Computed values

Mg2TiSiO6 in R3, at 3 GPa
functional: rigid-ion Morse (force field)
volume per atom: 9.7 Å3/atom

OII-HfO2, under 4.5 GPa pressure
functional: rSCAN
volume per atom: 9.6 Å3/atom
lab value: HfO2 (P21/c) at ambient pressure: volume 11.53 Å³/atom (diffraction)

Co-Ag-Cu compound CoAg2Cu in No. 25, (001)-plane biaxial strain: -3%
functional: PET-OMat-S (machine-learned potential)
volume per atom: 14.5 Å3/atom

Cd6SSe5 in No. 146
functional: SevenNet-l3i5 (machine-learned potential)
volume per atom: 29.3 Å3/atom